DFT results

lutetium hafnate (Lu₂Hf₂O₇) (space group C2/m, #12)
functional: HSE06
onset of strong absorption (10 per μm): 7.148 eV
reflectance at 589 nm: 8.746 %
refractive index at 589 nm: 1.840
extinction coefficient at 589 nm: 0.000
refractive index at 193 nm: 2.238
extinction coefficient at 193 nm: 0.028

Ge (space group P43212)
functional: B1WC
calculated smallest direct gap: 1.070 eV

Ge₂SnTe₄ (space group C2/m, #12)
functional: r²SCAN
lattice constant a: 15.96 Å
lattice constant b: 4.107 Å
lattice constant c: 7.247 Å
density: 6.044 g/cm³
mean distance to the nearest neighbour: 2.907 Å
β of the conventional cell: 116.4 °

W₂Co₃Ag₃ (space group Amm2, #38), at 7.5 GPa
functional: r²SCAN
change in volume: -4.310 %

Rb₂TeBr₂Cl₂I₂ (space group C2/m, #12), -4.5% uniaxial strain along [010]
functional: HSE06
volume: 39.1 Å³/atom

triclinic double perovskite strontium magnesium molybdate
functional: AM05
volume: 12.3 Å³/atom
lab value: volume 12.29 Å³/atom (diffraction)

ZrS3 (space group P21/m), -0.75% uniaxial strain along [001]
functional: HSE06+D3
calculated band gap: 1.99 eV
lab value: unstrained ZrS3 (ZrSe3 type, P21/m): optical gap 2.2 eV (optical absorption)

LuZrSbO₆ (space group P312, #149)
functional: r²SCAN
volume: 13.0 Å³/atom